GGA-PBEsol gives RhCu intermetallic in R-3m a (ρλ)_ab of 4.752 10⁻¹⁶ Ω m² and a product of resistivity and electron mean free path along the c direction of 5.339 10⁻¹⁶ Ω m².
GGA-PBEsol predicts that ZrPt3Si2 in P6/mmm has a density of 12.71 g cm⁻³, a mean nearest-neighbour distance of 2.572 angstrom, an a of 5.363 angstrom, a length of lattice vector c of 3.841 angstrom and a mean Pt-site bond distance (CN = 8) of 2.574 angstrom.
rMS-RPBEl gives Mg2Pb3 in R-3m (+3.6% shear strain between [0001] and [11-20]) (remark: doubtful) a density of states N(E) averaged over approximately E_F ± 0.2 eV of 0.475 states/eV per atom.
GGA-PBEsol predicts that MgPd2Sb in Fm-3m has a calculated band gap of 0.00 eV.
In experiments on Nb3Ge (Pm-3n), the volume is 17.25 Å³/atom (diffraction). OFR2 gives A15 triniobium germanide in Pm-3n a V/N of 16.8 Å³ per atom.
DFT-LDA gives tantalum titanium nickel germanide (TaTiNi2Ge4) in P4mm (at 10 gigapascals) a density of states N(E) averaged over approximately E_F ± 0.2 eV of 0.735 states/eV per atom and a maximum spin magnetic moment on a single atom of 0.000 μ_B.
r²SCAN gives C2N2NbV3 in Pmm2 a density of states N(E) averaged over approximately E_F ± 0.2 eV of 0.426 states/eV per atom, a spin polarization P close to the Fermi level of -1.77 % and a maximum spin magnetic moment on a single atom of 0.572 μ_B.
CAM-B3LYP predicts that Cd3HgZn2Se6 in P1 (remark: doubtful: it includes the strain energy of another functional's geometry) has an E_mix (ref. Cd2ZnSe3 and Hg2ZnSe3, both Imm2) of 0.195 meV atom⁻¹.
Measurements on SrGa2Te4 (I4/mcm) find a band gap of 0.93 eV (powder, 295 K, diffuse reflectance). MS0 gives SrGa2Te4 in Cccm a calculated lowest direct band-gap energy E_dir of 0.795 eV.
HSE predicts that LaGaAl intermetallic in P-6m2 (remark: without LO-TO splitting) has a highest-frequency Γ mode without LO–TO splitting of 335 1/cm.
HSE predicts that Al3BN2Sb2 in Cm (remark: without LO-TO splitting) has a highest-frequency Γ mode without LO–TO splitting of 814 1/cm.
r²SCAN predicts that TaVWRu intermetallic in P4mm (uniaxially strained by -3% along [110]) has a V/N of 15.0 Å³ per atom.
PBEsol+D3 gives CuAlSTe in I212121 an electron band mass of 0.21 mₑ.
GGA-PBEsol predicts that HfPdCuSn in F-43m (remark: without LO-TO splitting) has a highest-frequency Γ mode without LO–TO splitting of 150 1/cm.
HSE gives Al5As3InP3 in P3m1 (under biaxial strain of -3% in the (0001) plane) a lowest Γ-point phonon frequency excluding acoustic modes (imaginary reported as negative) of 38.86 1/cm.
HSE predicts that barium strontium tungsten oxide (Ba2SrWO6) in C2/m has a calculated band gap of 4.32 eV.
WC gives scandium titanium carbide (Sc2Ti4C3) in C2/m (remark: doubtful: it includes the strain energy of another functional's geometry) a formation energy of -0.61 eV atom⁻¹.
r2SCAN+D3(BJ) predicts that Br6PdSe2 in P-1 (at 1 gigapascals) (remark: without LO-TO splitting) has a highest-frequency Γ mode without LO–TO splitting of 282 1/cm.
GGA-PBEsol gives manganous sulfide (MnS) in I-4m2 a calculated band gap of 0.73 eV.
GGA-PBEsol predicts that wurtzite ZnTe in P63mc (+3.38% shear strain between [1-100] and [11-20]) has an E_strain of 2.342 meV atom⁻¹ and a shear stress of 0.795 GPa.
GGA-PBEsol predicts that Al2GaInN5Sc in Cm (remark: doubtful) has a harmonic mean of the directional hole effective masses of 0.849 mₑ.
GGA-PBEsol predicts that lanthanum indium oxide (La4In2O) in I4/mmm (remark: without LO-TO splitting) has a highest-frequency Γ mode without LO–TO splitting of 343 1/cm.
r²SCAN gives ordered GeSe0.5Te0.5 in Pmm2 a formation energy of -0.07 eV atom⁻¹.
DFT-LDA gives PtS3SeTa in P3m1 a density of states N(E) averaged over approximately E_F ± 0.2 eV of 0.602 states/eV per atom.